Calculated properties

When TiTa5 (space group C2/m) is calculated with OFR2, the average volume per atom is 17.6 Å³/atom.
We ran DFT (PBEsol) on K2MgSiTe4 (space group I-4) and found that its average volume per atom is 35.7 Å³/atom.
We ran PBEsol+U on zinc telluride (ZnTe) and found that its average volume per atom is 28.1 Å³/atom. In the lab, it shows a volume of 28.08 Å³/atom (diffraction).
We ran DFT (r2SCAN) on EuFCl (space group P4/nmm) and found that its average volume per atom is 19.4 Å³/atom.
We ran DFT (PBEsol) on Cu10CoNi (space group I4/mmm) and found that its average volume per atom is 11.2 Å³/atom.
We ran PET-OMAD-S+D3(BJ) (machine-learned potential) on 2H-gallium arsenide and found that its average volume per atom is 22.0 Å³/atom. Measurements on GaAs (F-43m) find a volume of 22.59 Å³/atom (diffraction).
We ran DFT (r2SCAN) on Cs2Li2ThO4 (space group C2/m) and found that its average volume per atom is 17.5 Å³/atom.
We ran PET-OMat-S (machine-learned potential) on MgZnO2 (space group Pmmn) (at 12 GPa) and found that its average volume per atom is 9.3 Å³/atom.
We ran DFT (r2SCAN) on BaAuGe3 (space group I4mm) and found that its average volume per atom is 22.7 Å³/atom.
When AgBi2AsS2 (space group I-4m2) (at 1 GPa) is calculated with MACE-MPA-0 (machine-learned potential), the average volume per atom is 27.1 Å³/atom.
We ran DFT (PBEsol) on Zr2N2Se (space group C2/m) and found that its average volume per atom is 15.0 Å³/atom.
We ran DFT (PBEsol) on Cd2GeS4 (space group I-4) and found that its average volume per atom is 23.0 Å³/atom.
We ran DFT (r2SCAN) on Ge2Sn4Se5Te (space group P3m1) and found that its average volume per atom is 27.3 Å³/atom.
When Zr3SSe5 (space group P3m1) is calculated with r2SCAN+rVV10, the average volume per atom is 25.1 Å³/atom.
We ran PET-OMat-S (machine-learned potential) on MoPt2 (space group Immm) (-1% uniaxial strain along [100]) and found that its average volume per atom is 15.3 Å³/atom. Measurements on unstrained MoPt2 (Immm) find a volume of 14.77 Å³/atom (diffraction).
We ran DFT-LDA on 1T-tin diselenide (space group P-3m1) (+3% uniaxial strain along [11-20]) and found that its average volume per atom is 24.8 Å³/atom. As measured, unstrained SnSe2 (P-3m1) has a volume of 25.64 Å³/atom (diffraction).